First-principles data

A substitutional titanium impurity at the lutetium site (Ti_Lu) in LuCoMnSi2 (#119) (1 in every 5 substituted) was studied in DFT-r2SCAN, where its electronic DOS in a window of about ±0.4 eV centered on the Fermi energy equals 0.508 states/eV per atom, its spin polarization around the Fermi energy equals 25.36 %, its total spin moment ms of the cell equals 18.39 μ_B and its largest single-site spin moment (m_max) equals 2.935 μ_B. Within DFT-PBEsol, InAlSb2 (#156) is found to have a cell parameter a of 4.484 Å and a c of 21.97 Å. CsKH2F4(100) (#97) (thickness t = 5.9 Å) was studied in DFT-PBEsol (remark: doubtful: the cells may differ in a second way, such as a distortion that only some of them made, so their differences needn't come from the stated change), where its E_vac − E_VBM equals 7.8 eV. A substitutional bromine impurity at the chlorine site (Br_Cl) in cesium silver antimony chloride (#139) (1 in every 18 substituted) was studied in DFT-r2SCAN (remark: doubtful: it includes the strain energy of another functional's geometry), where its substitution energy equals 0.3 eV. A 2D sheet of PdTa2S3Se3 (#8) (1-layer) was studied in PBE+D3(BJ), where its nearest-neighbor distance averaged over all atoms equals 2.453 Å, its z_max − z_min of the atomic positions equals 3.809 Å, its cell parameter a equals 3.298 Å and its b equals 18.48 Å. Within DFT-r2SCAN, rock-salt yttrium monoselenide (#225) is found to have a volume of 24 Å^3/atom. Experimentally, YSe (Fm-3m) has a volume of 23.76 Å³/atom (diffraction). Within DFT-PBEsol, WSnO4(100) (#65) (thickness t = 6.8 Å) is found to have a nearest-neighbor distance averaged over all atoms of 1.941 Å, a distance between the top and bottom atomic planes of the slab of 6.800 Å and a minimum interatomic distance of 1.837 Å. Within DFT-r2SCAN, a neutral sulfur self-interstitial (S_i) in molybdenite (molybdenum disulfide) (#194) (in the sulfur-rich limit, using a cell of 24 atoms) (remark: doubtful: it includes the strain energy of another functional's geometry) is found to have an E_form of 3.7 eV. The (110) surface of Ru2FeSi (Fm-3m) (6.3 Å film) was studied in DFT-PBEsol, where its electronic DOS in a window of about ±0.2 eV centered on the Fermi energy equals 0.953 states/eV per atom, its spin polarization around the Fermi energy equals 5.48 % and its largest single-site spin moment (m_max) equals 2.957 μ_B. Within DFT-PBE, a substitutional fluorine impurity at the oxygen site (F_O) in zirconia (#68) (12.5% F doping, +1.5% biaxial strain in the (110) plane) is found to have a total spin moment ms of the cell of 0.990 μ_B and a largest single-site spin moment (m_max) of 0.173 μ_B. The (110) surface of GeSe2 (I-42d) (8.6 Å film) was studied in DFT-PBE, where its calculated energy gap equals 1.5 eV. As measured, bulk GeSe2 (amorphous) has an optical gap of 2.1 eV (298 K). Within DFT (LDA), the neutral molybdenum vacancy (V_Mo) in NbMoCr2Al2C2 (#156) (32-atom supercell, referenced to the pure elements) is found to have an E_form of 2.3 eV. SnSTe (#156) was studied in DFT (LDA), where its electronic DOS in a window of about ±0.4 eV centered on the Fermi energy equals 0.357 states/eV per atom. wurtzite indium nitride(11-20) (#186) (thickness t = 7.1 Å) was studied in DFT-r2SCAN, where its nearest-neighbor distance averaged over all atoms equals 2.103 Å, its distance between the top and bottom atomic planes of the slab equals 5.396 Å and its minimum interatomic distance equals 2.067 Å. Within PBE0@PBE, NaAlSSe(11-20) (#160) (thickness t = 5.4 Å) is found to have an E_vac − E_VBM of 5.6 eV. The (101) surface of L10 AuAg (P4/mmm) (7.2 Å film) was studied in DFT-PBEsol, where its calculated energy gap equals 0.0 eV. Within rev-vdW-DF2, a 2D sheet of carbon (#166) (1-layer) is found to have a cleavage energy of 0.3 J/m². Within DFT (LDA), Co4HfZrSiGe3 (Amm2) is found to have an electronic DOS in a window of about ±0.4 eV centered on the Fermi energy of 0.652 states/eV per atom and a ΔH_mix relative to Co4HfZrSi4 (Cmmm) and Co4HfZrGe4 (Cmmm) of 0.321 meV per atom. Within DFT-PBEsol, the (100) surface of VS2 (P42/mnm) (14.2 Å film) is found to have a specific surface energy of 0.5 J/m². Within DFT-PBEsol, a substitutional nickel impurity at the platinum site (Ni_Pt) (next to 8 Co, 2 Pd and 2 Pt) in Co4Pt3Pd (#65) (16.7% Ni substitution) is found to have an electronic DOS in a window of about ±0.4 eV centered on the Fermi energy of 1.194 states/eV per atom, a spin polarization around the Fermi energy of -62.77 %, a total spin moment ms of the cell of 17.91 μ_B and a largest single-site spin moment (m_max) of 1.825 μ_B. A substitutional silver impurity at the copper site (Ag_Cu) (site 1 of 2) in Cu2ZnHfS4 (#82) (1 in every 8 substituted) was studied in PBEsol+U, where its calculated width of the largest electronic gap close to EF equals 1.561 eV and its calculated HOMO-LUMO gap equals 1.561 eV. GaAlP2(11-20) (#156) (thickness t = 5.7 Å) was studied in DFT-PBE, where its E_vac − E_VBM equals 5.8 eV. Within HSE03, Mn2ZnS3(001) (#71) (thickness t = 5.3 Å) (remark: not the ground state) is found to have a largest single-site spin moment (m_max) of 4.317 μ_B. Within PW91, CaF2-type platinum dialuminide (remark: doubtful: it includes the strain energy of another functional's geometry) is found to have a formation energy from the elements of -0.9 eV atom⁻¹. Measurements on it find a formation enthalpy of -252 kJ/mol, or -0.8706 eV/atom (quoted from the de Boer and Pretorius compilations). corundum-type indium oxide(0001) (#167) (thickness t = 9.8 Å) was studied in DFT-PBE, where its EA equals 5.1 eV. Experimentally, In2O3 (Ia-3) has an electron affinity of 4.45 eV. Within DFT-r2SCAN, the (11-20) surface of MgZnSe2 (R3m) (16.6 Å film) is found to have a specific surface energy of 0.5 J/m². Within PBE+D3(BJ), a 2D sheet of Pt4Se3S3Te2 is found to have a nearest-neighbor distance averaged over all atoms of 2.491 Å, a z_max − z_min of the atomic positions of 7.861 Å, a cell parameter a of 3.743 Å, a b of 6.477 Å, a mean interatomic distance between selenium and its 3 nearest neighbouring atoms of 2.549 Å and a mean interatomic distance between sulfur and its 3 nearest neighbouring atoms of 2.441 Å. Within DFT (LDA), wurtzite beryllium oxide(10-10) (thickness t = 7.0 Å) (remark: doubtful: it includes the strain energy of another functional's geometry) is found to have a specific surface energy of 1.7 J/m². LaZnSbO(100) (#129) (thickness t = 4.2 Å) was studied in PET-MAD-S 1.6 (machine-learned potential), where its specific surface energy equals 0.7 J/m². rock-salt silver chloride(001) (#225) (thickness t = 5.5 Å) was studied in DFT-PBEsol, where its EA equals 4.6 eV. Measurements on AgCl (Fm-3m) find an electron affinity of 3 eV. hafnium silicate (#109) was studied in DFT-PBEsol, where its directionally averaged hole effective mass (harmonic mean) equals 1.745 m0. MgSc2Ga2 (#127) was studied in DFT-PBEsol, where its formation energy from the elements equals -0.5 eV atom⁻¹.